Simulation summary

Within r2SCAN, CaY2Au4Zn in R-3m is found to have a volume of 21.3 Å³/atom.
Within r2SCAN, CmTa2O7 in #12 is found to have a volume of 12.2 Å³/atom.
Sr2BiTiO6 in #148 was studied in r2SCAN, where its volume equals 13.7 Å³/atom.
garnet-type Li3Nd3W2O12 was studied in r2SCAN, where its volume equals 12.2 Å³/atom.
Sr2AgAl7 in #115 was studied in r2SCAN, where its volume equals 22.0 Å³/atom.
Within r2SCAN, Sr2AgRhO6 in #14 is found to have a volume of 13.2 Å³/atom.
PtF4 (platinum tetrafluoride) in #19 was studied in r2SCAN, where its volume equals 12.5 Å³/atom. Measurements on PtF4 (Fdd2) find a volume of 12.71 Å³/atom (293 K, diffraction).
Within r²SCAN+rVV10, CsRbSiTe3 in #12 is found to have a volume of 41.9 Å³/atom.
TbPaSe4 in #12 was studied in r²SCAN+rVV10, where its volume equals 30.2 Å³/atom.
LaMg2Sb2 in #139 was studied in r²SCAN+rVV10, where its volume equals 26.7 Å³/atom.
Within r²SCAN+rVV10, CuTa2S6 in #12 is found to have a volume of 19.4 Å³/atom.
Within r2SCAN, SrPd2F8 in #12 is found to have a volume of 15.1 Å³/atom.